First-principles data

1. OSc2Se2 (C2/m): DFT-r2SCAN modulus of elasticity in shear 37 GPa, Young modulus 95 GPa
2. Be2GeP4Sn (I-4): DFT-r2SCAN modulus of elasticity in shear 62 GPa, Young modulus 149 GPa
3. Al8Ca3Sc (P-4m2): DFT-r2SCAN modulus of elasticity in shear 52 GPa, Young modulus 124 GPa
4. HfNi4As2 (P42/mnm): DFT-r2SCAN modulus of elasticity in shear 65 GPa, Young modulus 175 GPa
5. RbSe4 (Pbcm): r2SCAN+rVV10 modulus of elasticity in shear 5 GPa, Young modulus 15 GPa
6. ikunolite (Bi4S3): r2SCAN+rVV10 modulus of elasticity in shear 16 GPa, Young modulus 42 GPa
7. antiperovskite Co3CuN: DFT-r2SCAN modulus of elasticity in shear 100 GPa, Young modulus 261 GPa
8. O6SnTi2 (P-31m): r2SCAN+U modulus of elasticity in shear 119 GPa, Young modulus 303 GPa
9. CLi2MnO7P (P-1): r2SCAN+U modulus of elasticity in shear 24 GPa, Young modulus 63 GPa
10. double perovskite Ba2MnWO6 (Fm-3m): r2SCAN+U modulus of elasticity in shear 68 GPa, Young modulus 175 GPa
11. GaOZr3 (Cmcm): DFT-r2SCAN modulus of elasticity in shear 78 GPa, Young modulus 199 GPa
12. B3CaMo (P21/m): DFT-r2SCAN modulus of elasticity in shear 137 GPa, Young modulus 327 GPa
13. NiO6TeTi (P42nm): r2SCAN+U modulus of elasticity in shear 97 GPa, Young modulus 251 GPa
14. Cu4Se4Zr (P-43m): DFT-r2SCAN modulus of elasticity in shear 31 GPa, Young modulus 80 GPa
15. C15 Fe2Zr (Fd-3m): DFT-r2SCAN modulus of elasticity in shear 84.6 GPa, Young modulus 210 GPa; vs observed: shear modulus 73.9 GPa (polycrystal, sound velocities), Young's modulus 186 GPa (polycrystal, sound velocities)
16. chalcopyrite N2SiZn: DFT-r2SCAN modulus of elasticity in shear 128 GPa, Young modulus 321 GPa
17. AgAl5S8 (F-43m): DFT-r2SCAN modulus of elasticity in shear 36 GPa, Young modulus 97 GPa
18. Au3K2RbSb2 (R-3m): r2SCAN+rVV10 modulus of elasticity in shear 13 GPa, Young modulus 32 GPa
19. Ir4Si5 (P21/m): DFT-r2SCAN modulus of elasticity in shear 108 GPa, Young modulus 277 GPa
20. CoNi2Sc4 (R-3m): DFT-r2SCAN modulus of elasticity in shear 43 GPa, Young modulus 111 GPa
21. RaF2 (Fm-3m): DFT-r2SCAN modulus of elasticity in shear 22 GPa, Young modulus 59 GPa
22. CoFe3 (P4/mmm): DFT-r2SCAN modulus of elasticity in shear 108 GPa, Young modulus 273 GPa
23. AgHg2InSe4 (I-42m): r2SCAN+rVV10 modulus of elasticity in shear 12 GPa, Young modulus 33 GPa
24. alpha-Al2S4Zn: DFT-r2SCAN modulus of elasticity in shear 51 GPa, Young modulus 129 GPa
25. Co3Sn7 (Im-3m): DFT-r2SCAN modulus of elasticity in shear 47 GPa, Young modulus 124 GPa
26. Sr3B2S6 (C2/c): r2SCAN+rVV10 modulus of elasticity in shear 24 GPa, Young modulus 60 GPa
27. LaIn3S6 (P21/m): DFT-r2SCAN modulus of elasticity in shear 28 GPa, Young modulus 74 GPa
28. AlCHf3 (Cmcm): DFT-r2SCAN modulus of elasticity in shear 109 GPa, Young modulus 264 GPa
29. BCaNi4 (P6/mmm): DFT-r2SCAN modulus of elasticity in shear 66 GPa, Young modulus 174 GPa
30. RbCu2S3 (Cmcm): DFT-r2SCAN modulus of elasticity in shear 13 GPa, Young modulus 35 GPa
31. Cu4InSc (F-43m): DFT-r2SCAN modulus of elasticity in shear 67 GPa, Young modulus 172 GPa
32. GdCrB4 (Pbam): r2SCAN+rVV10 modulus of elasticity in shear 210 GPa, Young modulus 468 GPa